{"compound": "InAlO3", "space_group": "P63/mmc", "system": "-1% uniaxial strain along [0001]", "method": "DFT-PBEsol", "remark": "without LO-TO splitting", "ω_max(Γ) [cm-1]": 778}
{"compound": "wurtzite SiC", "system": "+1.5% biaxial strain in the (10-10) plane", "measured": "unstrained SiC (3-layer polytype, F-43m): highest zone-centre phonon = 795 cm⁻¹ (Raman)", "method": "DFT-PBEsol", "remark": "without LO-TO splitting", "ω_max(Γ) [cm-1]": 796}